- rutile MoO2 in P42/mnm: DFT-LDA (remark: doubtful: the cells may differ in a second way, such as a distortion that only some of them made, so their differences needn't come from the stated change) total magnetic moment per atom 0.46 Bohr magnetons per atom
- MgMnRu4Ga2 in P4/mmm, P4/mmm order with 33% unlike pairs: GGA-PBEsol total magnetic moment per atom 0.26 Bohr magnetons per atom
- BaTi2InO6 in Cm: GGA-PBEsol total magnetic moment per atom 0.10 Bohr magnetons per atom
- Mn2RuSn in F-43m, no. 216, parallel spins: WC total magnetic moment per atom 1.74 Bohr magnetons per atom
- CrTe5 in Cmmm: GGA-PBEsol total magnetic moment per atom 0.58 Bohr magnetons per atom
- L10 CoPt in P4/mmm, no. 123, (001)-plane biaxial strain: +4.5%: rSCAN total magnetic moment per atom 1.26 Bohr magnetons per atom [measured: unstrained CoPt (P4/mmm): net moment = 1.2 μB/atom]
- MnV2O2F8 in C2/m, no. 12, under 1 GPa pressure: r2SCAN+rVV10 total magnetic moment per atom 0.38 Bohr magnetons per atom
- TlNiAlF6 in P312, no. 149, (0001)-plane biaxial strain: +3.6%, cell clamped out of plane: GGA-PBEsol total magnetic moment per atom 0.22 Bohr magnetons per atom
- Heusler MnCo2Ge: HSE total magnetic moment per atom 1.33 Bohr magnetons per atom [measured: saturation moment per atom = 1.33 μB (bulk)]
- MnCoZn2 in I4/mmm: GGA-PBEsol total magnetic moment per atom 1.10 Bohr magnetons per atom
- Hf2VSSe5 in P3m1: r2SCAN+SOC total magnetic moment per atom 0.12 Bohr magnetons per atom
- HoSCl in Pmmn, +0.75% uniaxial strain along [001]: rev-vdW-DF2 total magnetic moment per atom 1.33 Bohr magnetons per atom
- Cu2MnSiSSe3 in Cm: TASK total magnetic moment per atom 0.62 Bohr magnetons per atom
- MgVO3 in R-3, no. 148, FM spin arrangement: r²SCAN total magnetic moment per atom 0.20 Bohr magnetons per atom
- MnAuSe4 in P2/m, no. 10, parallel spins: TM total magnetic moment per atom 0.34 Bohr magnetons per atom
- HfPdFeGa in I-4m2, no. 119: GGA-PBEsol total magnetic moment per atom 0.00 Bohr magnetons per atom
- Ag7Ni3 in C2/m, no. 12: HSE total magnetic moment per atom 0.25 Bohr magnetons per atom
- FeTi2S4 in Fd-3m, no. 227, under 6 GPa pressure: WC total magnetic moment per atom 0.00 Bohr magnetons per atom
- Dy3Zn3Si2Ge in P-62m, no. 189: GGA-PBEsol total magnetic moment per atom 1.55 Bohr magnetons per atom
- C4H12Cl2CoN20 in P4nc: PBEsol+SOC total magnetic moment per atom 0.03 Bohr magnetons per atom
- Mn5Pt in Cmmm, no. 65: HSE total magnetic moment per atom 0.00 Bohr magnetons per atom
- VBAsO in P4/nmm, no. 129: vdW-DF-cx total magnetic moment per atom 0.67 Bohr magnetons per atom
- L12 Fe3Pt in Pm-3m, +4.5% uniaxial strain along [110], other dimensions held: v2-sregTM total magnetic moment per atom 2.24 Bohr magnetons per atom [measured: unstrained Fe3Pt (Cu3Au type, Pm-3m): saturation moment per atom = 2.24 μB (0 K, ordered state)]
- Cs2RuCl5Br in I4mm, -0.75% uniaxial strain along [100]: r²SCAN total magnetic moment per atom 0.22 Bohr magnetons per atom
- V3Mn4Si in R-3m, no. 166, +1% strain applied along the [1-100] axis: GGA-PBEsol total magnetic moment per atom 0.12 Bohr magnetons per atom
- Hf2FeN in P6_3/mmc, no. 194, in the Hf2GaN lattice: r²SCAN total magnetic moment per atom 0.33 Bohr magnetons per atom
- Mn3Fe2Pd in P3m1, no. 156: r²SCAN (remark: not the ground state) total magnetic moment per atom 2.94 Bohr magnetons per atom
- Co4N (tetracobalt nitride) in Pm-3m, no. 221, under 12 GPa pressure: r²SCAN total magnetic moment per atom 1.33 Bohr magnetons per atom
- VSn2PtTe8 in P3m1, no. 156: vdW-DF2 total magnetic moment per atom 0.13 Bohr magnetons per atom
- Cs2MnF4 (cesium tetrafluoromanganate(II)) in I4/mmm, no. 139: N12 total magnetic moment per atom 0.71 Bohr magnetons per atom
- hexagonal uranium disilicide, (10-10)-plane biaxial strain: +2%: MS-B86bl total magnetic moment per atom 0.61 Bohr magnetons per atom
- EuC2 (europium dicarbide) in C2/c, no. 15: AM05+U total magnetic moment per atom 2.32 Bohr magnetons per atom [measured: EuC2 (I4/mmm): saturation moment per atom = 2.333 μB (magnetization)]